Calculated properties

Compound & Space group & Method & Result & expt. \\
\hline
TaBi₂LiO₆ & No. 146 & r2SCAN & net magnetization 0.00 μ_B/atom & - \\
Li2PtAg2 & R-3m & r2SCAN & electrical resistivity due to phonon scattering at 300 K in the direction of highest conductivity, calculated with r²SCAN 2.91 uOhm cm; resistivity anisotropy ρ_max/ρ_min (r2SCAN) 6.59; r2SCAN electron-phonon resistivity at 77 K in the Ziman approximation 0.73 uOhm cm; phonon-limited temperature coefficient of resistivity α (r2SCAN, 300 K) 0.362 % per K; Drude relaxation time at 300 K (r2SCAN) 23.7 fs; ħω_p (r²SCAN) 7.13 eV & - \\
CoNaRbH₅ & No. 47 & r2SCAN & net magnetization 0.00 μ_B/atom & - \\
CoNiAs2 & Pnnm & a learned potential, Reuss's bound at 300 K, on a structure that the potential relaxed and DFT didn't & MLIP-predicted bulk modulus (Reuss average) at 300 K 150.9 GPa & - \\
Y₂SiCl₂ & No. 166 & r2SCAN+rVV10 & E_f -1.86 eV/atom & - \\
CuBO₂ & No. 166 & r2SCAN & E_f -1.12 eV/atom & - \\
double perovskite InAgCs₂Br₆ & - & r2SCAN+rVV10 & lowest optical phonon frequency 17 1/cm; maximum zone-center phonon frequency with LO-TO splitting 203 1/cm; in-phase vibration frequency of Ag and its periodic replicas 83 1/cm & - \\
ZrGeSb & No. 129 & PET-OMAD, quasi-harmonic to first order (on a structure that the potential relaxed and DFT didn't) & orientationally averaged coefficient of linear thermal expansion α at 300 K from a machine-learned interatomic potential 11.0 ppm/°C; MLIP-predicted mean CLTE, 300 K to 1000 K 11.4 ppm/°C; thermodynamic Grüneisen parameter at 300 K computed with a machine-learned interatomic potential 1.70; MLIP-predicted coefficient of thermal expansion αa at 300 K 13.1 ppm/°C; coefficient of thermal expansion in the b direction at 300 K calculated with a machine learning interatomic potential 13.1 ppm/°C; thermal expansion coefficient along the c axis at 300 K from a machine-learned potential 6.7 ppm/°C & - \\
Tl₂GeAs₂ & No. 72 & r2SCAN+rVV10 & volume 27.4 Å3/atom & - \\
Sr2B2O5 & C2/c & r2SCAN & E_f -2.82 eV/atom & - \\
hexagonal Ta₂N & No. 162 & r2SCAN & α_sol (flat surface) 47 %; light transmittance τv for a 20-nm-thick layer 8 % & - \\
LaFe4P12 & Im-3 & PBEsol & mean linear thermal expansion coefficient at 300 K (full QHA, PBEsol) 7.2 ppm/°C; PBEsol percentage of the other modes' thermal expansion cancelled at 300 K by phonons that stiffen on expansion 0.0 % & - \\
ScOI & No. 12 & r2SCAN+D4 & net magnetization 0.00 μ_B/atom & - \\
Zn2Te & Fm-3m & r2SCAN+rVV10 & density ρ 5.79 g/cm3; decomposition energy (negative if stable) 610 meV atom⁻¹; cohesion energy 1.70 eV/atom; density of states at the Fermi energy 0.28 per eV per atom & - \\
tetragonal Mo₂B & No. 140 & r2SCAN & volume 12.2 Å3/atom & volume 12.15 Å³/atom (diffraction) \\
antiperovskite Li₃OBr & No. 221 & r2SCAN & net magnetization 0.00 μ_B/atom & - \\